DFT results

| compound | symmetry | theory | remark | formation energy [eV per atom] | lab value |
|---|---|---|---|---|---|
| Ba2PbTi3O9 | P4/mmm | GGA-PBEsol | - | -2.94 | - |
| ScSb3Te6 | R3m | DFT-LDA | doubtful: it includes the strain energy of another functional's geometry | -0.40 | - |
| C15 ZrFe2 | Fd-3m | MACE-MPA-0 (machine-learned potential) | - | -0.29 | formation enthalpy = -75 kJ/mol (give or take 0.021, at 298 K, from a review of thermodynamic studies) |
| Ba2Si | Pnma | PET-OMAD-S (machine-learned potential) | - | -0.35 | formation enthalpy = -107 kJ/mol (powder, Knudsen effusion vapour pressures) |
| CaTi4Se8 | R-3m | optB88-vdW | doubtful: it includes the strain energy of another functional's geometry | -1.32 | - |
| Sb7GaP4As4 | Pmm2 | GGA-PBE | - | 0.05 | - |
| K2LuAgI6 | Fm-3m | vdW-DF2 | doubtful: it includes the strain energy of another functional's geometry | -1.59 | - |
| half-Heusler TiNiSn | F-43m | PW91 | - | -0.54 | - |
| Li2HCl | P4/mbm | GGA-PBE | - | -0.87 | - |
| Al4As3P | P-43m | GGA-PBE | - | -0.52 | - |
| HfWO4 | P4/mmm | GGA-PBEsol | - | -2.51 | - |
| Ba6SnSiO10 | I-42m | GGA-PBEsol | - | -2.64 | - |
| K2PtCl4 | P4/mmm | PET-OMat-S+D3(BJ) (machine-learned potential) | - | -1.57 | formation enthalpy = -1068 kJ/mol (298 K) |
| SnCuO2 | P4mm | optB88-vdW | - | -0.95 | - |
| Mg5ZnO6 | P2/m | MACE-MPA-0 (machine-learned potential) | - | -2.60 | - |
| Pr4Ni2GaGe4 | C2/m | GGA-PBE | - | -0.72 | - |
| HoNi4Ge12 | Im-3 | GGA-PBE | - | -0.18 | - |
| Al3Cu5 | P2/m | DFT-LDA | doubtful: it includes the strain energy of another functional's geometry | -0.18 | - |
| CdZnSeTe | P3m1 | GGA-PBEsol | doubtful: it includes the strain energy of another functional's geometry | -0.47 | - |
| half-Heusler MnPtSn | - | GGA-PBE | - | -0.33 | - |
| LaMn2Ni3 | P6/mmm | GGA-PBEsol | - | -0.10 | - |
| CdZn3O4 | Pm | rSCAN | doubtful: it includes the strain energy of another functional's geometry | -1.50 | - |
| ideal beta-cristobalite GeO2 | - | WC | - | -1.33 | GeO2 (phase not stated): formation enthalpy = -580 kJ/mol, or -2.004 eV/atom (298 K) |
| YSc2Ga3N6 | C2/m | GGA-PBEsol | - | -0.95 | - |